Simulation summary

When cubic Cs2AgSbCl6 is calculated with PET-OMAD-S+D3(BJ) (machine-learned potential), the volume is 28.4 A^3/atom. As measured, it has a volume of 30.32 Å³/atom (213 K, diffraction).
We ran GGA-PBEsol on ThNi2Si2 in I4/mmm and found that its lowest Γ-point phonon frequency excluding acoustic modes (imaginary reported as negative) is 103.5 cm-1.
We ran SCAN on YReFe2Si2 in #65 (remark: doubtful: it includes the strain energy of another functional's geometry) and found that its formation energy is -0.44 eV atom⁻¹.
We ran GGA-PBEsol on theta-TaN in #187 (under biaxial strain of +1% in the (0001) plane) and found that its out-of-plane strain normal to (0001) is -0.359 %.